DFT results

crystal, symmetry, system, theory, result, measured
KrF2 (krypton difluoride), P4_2/mnm, at a pressure of 4 GPa, HSE06+D3(BJ), calculated band-gap energy 4.9 eV, -
MgBe3Se4, P-43m, +3% isotropic strain within the (001) plane, r2SCAN meta-GGA, calculated Eg^dir 2.973 eV, -
PrMo2Si2C, P4/mmm, -2.25% isotropic strain within the (001) plane, r2SCAN meta-GGA, density of electronic states g(E) within roughly 0.2 eV on either side of the Fermi level 0.475 states/eV per atom; E(ε) − E(0) 23.85 meV per atom; mean in-plane stress σ∥ (positive = tensile) -10.84 GPa, -
Rh5Al3, Cmmm, -, r2SCAN meta-GGA, E_f -0.8 eV atom⁻¹, -
Ir3Cu, I4/mmm, -, r2SCAN meta-GGA, density 19.39 g/cm^3; mean nearest-neighbour distance 2.682 angstrom; cell length a 3.793 angstrom; c 7.623 angstrom; ⟨d⟩ from the Cu site to its 12 NNs 2.686 angstrom, -
Cr3Si-type V3Ge, -, under uniaxial strain of +1% in the [110] direction, r2SCAN meta-GGA, average volume per atom 13 Å3/atom, unstrained V3Ge (Pm-3n): volume = 13.65 Å³/atom (diffraction)
Ti2V2C3N, R-3m, -, HSE06 hybrid DFT, lowest zone-center optical phonon frequency (negative if imaginary) 171.5 1/cm, -
LaTiNO2, I2_12_12_1, -, PBE0, calculated Eg^dir 3.040 eV, -